{"formula": "rocksalt PbTe", "sg": "Fm-3m, no. 225", "experiment": "formation enthalpy -70.7 kJ/mol (298 K)", "xc": "r2SCAN", "formation energy [eV atom⁻¹]": -0.50}
{"formula": "TbSbTe", "sg": "Pnma, no. 62", "xc": "r2SCAN", "shear modulus G [GPa]": 37, "modulus of elasticity [GPa]": 93}
{"formula": "Na4CoO3", "sg": "Cc, no. 9", "experiment": "volume 14.67 Å³/atom (diffraction)", "xc": "r2SCAN+U", "average volume per atom [Å³ per atom]": 14.5}
{"formula": "P4S6", "sg": "P2_1/m, no. 11", "experiment": "P2S3 (phase not stated): formation enthalpy -19.2 kcal/mol, or -0.167 eV/atom (relative to white phosphorus)", "xc": "r2SCAN+rVV10", "formation energy [eV atom⁻¹]": -0.20}